At the DFT-r2SCAN level, ordered Mg$_{0.5}$Zn$_{0.5}$Sc (P4mm, No. 99) shows a ρ$_{0λ}$ within the basal plane of 9.943 10⁻¹⁶ Ω m² and a bulk resistivity × MFP, c direction of 26.01 10⁻¹⁶ Ω m². At the PBEsol+DMFT level, Ru$_3$Cu$_2$Ag (P3m1, No. 156) (with the lattice vectors of Ru$_3$Ir$_2$Ag) shows a largest local d moment surviving at long times in the paramagnet of 0.427 Bohr magnetons, a largest instantaneous d-electron local moment of 1.614 Bohr magnetons and a quasi-particle mass in units of the bare band mass of 1.321. According to r²SCAN+D3(BJ), WVS3Se (P3m1) (+1.5% biaxial strain in the (0001) plane) (remark: without LO-TO splitting) has a highest-frequency Γ mode without LO–TO splitting of 428 1/cm. According to DFT-r2SCAN, InGa5Sb6 (R3) (-1% biaxial strain in the (0001) plane) has a lowest ω$_{opt}$(Γ) (< 0 if imaginary) of 39.24 1/cm. According to HSE12s, In3AsSb2 (P3m1) has a calculated E$_g$ of 0.00 eV. At the optPBE-vdW level, ScNbO$_4$ (C2/c, No. 15) shows a Hill shear modulus of 53.33 GPa, a Young's modulus (Voigt–Reuss–Hill average) of 143.4 GPa, a Poisson's ratio (Hill) of 0.344, an isotropic aggregate V$_P$ of 6.738 km s⁻¹ and a transverse elastic wave velocity in the polycrystal of 3.285 km s⁻¹. According to DFT-PBEsol, W2ZnO4 (Fd-3m) (-1.5% biaxial strain in the (111) plane) has an average volume per atom of 10.9 Å^3/atom. According to DFT-r2SCAN, double perovskite Ba$_2$ScNbO$_6$ has an average volume per atom of 14.0 Å^3/atom. At the DFT-r2SCAN level, Ta$_3$PtB$_4$ (Pmmm, No. 47) shows a N(E) within ~0.2 eV of E$_F$ of 0.371 states/eV per atom. When HfSi (Pnma) is measured, the volume is 16.97 Å³/atom (diffraction). According to DFT-PBEsol, HfSi (Fm-3m) has an average volume per atom of 18.6 Å^3/atom. In experiments on Ba2MnTeO6 (Fm-3m), the ordered moment is 4.34 μB (for Mn, 2.1 K, neutron powder diffraction). At the HSE12s level, Ba$_2$MnTeO$_6$ (Fm$\bar{3}$m, No. 225) (remark: not the ground state) shows a largest single-site spin moment (m$_{max}$) of 4.491 Bohr magnetons. According to DFT-PBEsol, LaAl$_2$GaN$_4$ (Pmm2, No. 25) has a transverse elastic wave velocity in the polycrystal of 3.257 km s⁻¹ and a Debye characteristic temperature from elastic data of 465.5 K. According to DFT-r2SCAN, NiPtSi$_4$ (P4/mmm, No. 123) has an average volume per atom of 14.5 Å^3/atom. At the SevenNet-0 (machine-learned potential) level, PbGeTeO$_6$ (P312, No. 149) shows an average volume per atom of 14.3 Å^3/atom. According to MACE-MPA-0 (machine-learned potential), Nb$_3$W$_5$ (P4/mmm, No. 123) has a formation enthalpy of -0.05 eV atom⁻¹. At the DFT-PBEsol level, NbIrCoAl (F$\bar{4}$3m, No. 216) shows a bulk modulus B$_0$ of 228 GPa.